Computed values

Q: What does PBE give for CuLi2F3 [I4/mmm]?
A: The theoretical density is 3.566 g cm⁻³, the average nearest-neighbor distance ⟨dNN⟩ is 2.015 Å, the a is 2.986 Å, the c is 14.04 Å and the average distance from the Cu site to its 6 nearest neighbors is 2.249 Å.

Q: What does r²SCAN give for SnCu₂Ni [P6̄m2]?
A: The theoretical density is 8.042 g cm⁻³, the average nearest-neighbor distance ⟨dNN⟩ is 2.419 Å, the a is 3.884 Å, the c is 4.813 Å and the average distance from the Ni site to its 6 nearest neighbors is 2.519 Å.

Q: What does PBE give for SnInLiSb₂ [P4̄m2]?
A: The theoretical density is 4.668 g cm⁻³, the average nearest-neighbor distance ⟨dNN⟩ is 2.997 Å, the a is 4.722 Å, the c is 7.721 Å and the average distance from the In site to its 4 nearest neighbors is 3.144 Å.

Task: estimate the PBEsol result for Sn2Mo3Ge5 [I-4m2].
Answer: theoretical density 6.420 g cm⁻³, average nearest-neighbor distance ⟨dNN⟩ 2.513 Å, a 4.712 Å, c 20.70 Å and average distance from the Mo site to its 4 nearest neighbors 2.467 Å

Q: What does PBE give for ordered In₀.₅Ga₀.₅N [R3̄m]?
A: The theoretical density is 7.744 g cm⁻³, the average nearest-neighbor distance ⟨dNN⟩ is 2.217 Å, the a is 3.177 Å, the c is 15.64 Å and the average distance from the In site to its 6 nearest neighbors is 2.323 Å.

Task: estimate the rev-vdW-DF2 result for MgSnO₂ [P4/nmm].
Answer: theoretical density 5.274 g cm⁻³, average nearest-neighbor distance ⟨dNN⟩ 2.149 Å, a 3.110 Å, c 11.39 Å and average distance from the Mg site to its 2 nearest neighbors 2.135 Å

Task: estimate the PBE result for double perovskite OsZnBa₂O₆.
Answer: theoretical density 7.599 g cm⁻³, average nearest-neighbor distance ⟨dNN⟩ 2.156 Å, a 8.180 Å and average distance from the Zn site to its 6 nearest neighbors 2.143 Å
Measurements on it find a = 8.098 Å (double perovskite).

Q: What does LDA give for LuNaS₂ [R3̄m]?
A: The theoretical density is 5.360 g cm⁻³, the average nearest-neighbor distance ⟨dNN⟩ is 2.686 Å, the a is 3.810 Å, the c is 19.38 Å and the average distance from the Lu site to its 6 nearest neighbors is 2.641 Å.
Measurements on it find a = 3.887, c = 19.706 Å (diffraction).